DFT results

With MACE-MPA-0 (machine-learned potential), we obtain for periclase (MgO) (strained +3% in shear between [110] and [001]) an E$_{strain}$ of 3.682 meV/atom and a τ$_{shear}$ of 4.081 GPa.
Calculations on A15 AlMo$_{3}$ with LDA yield a heat of formation of -0.25 eV atom⁻¹.
Calculations on rock-salt BaSe with PW91 yield a theoretical band gap E$_{g}$ of 1.95 eV. Measurements on BaSe (Fm-3m) find a band gap of 3.6 eV.
With GGA-PBEsol, we obtain for WIn$_{3}$ in Fm$\bar{3}$m, No. 225 (remark: doubtful: the cell and its end members may not have kept one structure) a ΔH$_{mix}$ from the Im$\bar{3}$m end members W and In of 870.1 meV/atom.
Calculations on chalcopyrite ZnGeP2 in I-42d with GGA-PBEsol yield an elastic stiffness constant C$_{13}$ of 60.10 GPa, an elastic stiffness constant C$_{33}$ of 130.0 GPa, an elastic stiffness constant C$_{44}$ of 66.07 GPa, a Hill-averaged Poisson ratio of 0.244, a polycrystalline P-wave velocity of 5.997 km s⁻¹ and an aggregate shear-wave velocity V$_{S}$ of 3.487 km s⁻¹.
With SevenNet-0 (machine-learned potential), we obtain for InBN$_{2}$ in P$\bar{4}$m2, No. 115 a bulk modulus B of 171 GPa.
Calculations on LuH$_{2}$ in Fm$\bar{3}$m, No. 225 (lattice fixed to that of ScH$_{2}$) with GGA-PBEsol yield an average nearest-neighbour interatomic distance of 2.046 Å and an average nearest-neighbor distance at the 8-coordinate Lu site of 2.046 Å.
With LDA, we obtain for AlB2-type MgB$_{2}$ in P6/mmm, No. 191 (-0.8% [0001] uniaxial strain) a DOS within ~0.2 eV of E$_{F}$ of 0.234 states/eV per atom and a Fermi velocity averaged over the Fermi surface of 8.391 10⁵ m/s.
Calculations on InAl2As3 in I-4m2 with PBE+D3(BJ) yield a theoretical smallest valence-to-conduction band gap at the same k-point of 1.056 eV.
With r²SCAN, we obtain for Ti$_{2}$ZrWN$_{2}$ in Amm2, No. 38 (lattice fixed to that of HfZrTi$_{2}$N$_{2}$) an average nearest-neighbour interatomic distance of 2.118 Å and an average nearest-neighbor distance at the 3-coordinate W site of 2.166 Å.
Calculations on Pt$_{2}$Nb in Immm, No. 71 with GGA-PBEsol yield a V/N of 15.5 A^3/atom. Experimentally, Pt2Nb (Immm) has a volume of 15.60 Å³/atom (diffraction).
With GGA-PBEsol, we obtain for rock-salt CsF (remark: without LO-TO splitting) an ω$_{max}$(Γ) of 119 cm^-1. In the lab, CsF (Fm-3m) shows a highest zone-centre phonon of 127 cm⁻¹ (film, far-infrared transmission).
With rev-vdW-DF2, we obtain for TaV2B6 in R-3m (remark: doubtful: it includes the strain energy of another functional's geometry) an alloy formation enthalpy from the P6/mmm parent compounds TaB$_{2}$ and VB$_{2}$ of 15.81 meV/atom.
With GGA-PBEsol, we obtain for WTiN in P3m1, No. 156 a DOS within ~0.2 eV of E$_{F}$ of 0.397 states/eV per atom, a Fermi velocity averaged over the Fermi surface of 5.468 10⁵ m/s, a G$_{VRH}$ of 142.5 GPa, an isotropic Young's modulus in the Voigt–Reuss–Hill (VRH) scheme of 364.1 GPa, an elastic stiffness constant C$_{11}$ of 486.5 GPa and an elastic stiffness constant C$_{12}$ of 128.0 GPa.
Calculations on hexagonal close-packed Zr (at 3 gigapascals) with GGA-PBEsol yield a relative volume variation of -2.904 %.
Calculations on 1T-SnSSe (+3% (0001) biaxial strain, out-of-plane dimension fixed) with HSE yield a theoretical smallest valence-to-conduction band gap at the same k-point of 1.484 eV.
Calculations on zinc-blende GaAs in F$\bar{4}$3m, No. 216 (+1.5% [001] uniaxial strain) with GLLB-SC yield a theoretical smallest valence-to-conduction band gap at the same k-point of 0.755 eV. When unstrained GaAs (zincblende, F-43m) is measured, the band gap is 1.42 eV (300 K, spectroscopic ellipsometry).
Calculations on B$_{2}$NP in P$\bar{4}$m2, No. 115 with r²SCAN yield a theoretical smallest valence-to-conduction band gap at the same k-point of 0.702 eV.
Calculations on Ge$_{2}$STe in R3m, No. 160 with rev-vdW-DF2 yield a Debye temperature from elastic wave velocities of 247.9 K.
With LDA, we obtain for D022 Al$_{3}$Nb in I4/mmm, No. 139 (at 15 gigapascals) a theoretical band gap E$_{g}$ of 0.00 eV. Measurements on Al3Nb (phase not stated) at ambient pressure find a band gap of 0 eV (metallic, no gap).
Calculations on SiC in P$\bar{6}$m2, No. 187 with GGA-PBEsol yield a DOS within ~0.2 eV of E$_{F}$ of 0.289 states/eV per atom, a Fermi velocity averaged over the Fermi surface of 10.82 10⁵ m/s and an E − E$_{ZB}$ of 1236 meV/atom.
With GGA-PBEsol, we obtain for ZnSiN$_{2}$ in R3m, No. 160 a heat of formation of -0.62 eV atom⁻¹.
Calculations on TiZrHfN$_{3}$ in I4mm, No. 107 with PET-OMAD-S (machine-learned potential) (remark: without LO-TO splitting) yield an ω$_{max}$(Γ) of 630 cm^-1.
Calculations on rock-salt ScAs in Fm$\bar{3}$m, No. 225 (under biaxial strain of -2.4% in the (001) plane) with GGA-PBEsol yield a DOS within ~0.2 eV of E$_{F}$ of 0.137 states/eV per atom, a Drude plasma energy ħω_p averaged over directions of 3.323 eV, an ab-plane unscreened plasma frequency of 3.376 eV, a ħω_p,c of 3.215 eV, a ⟨ρλ⟩ (orientational average) of 34.25 10⁻¹⁶ Ω m² and a basal-plane resistivity scaling figure of merit (ρ$_{0λ}$) of 33.24 10⁻¹⁶ Ω m².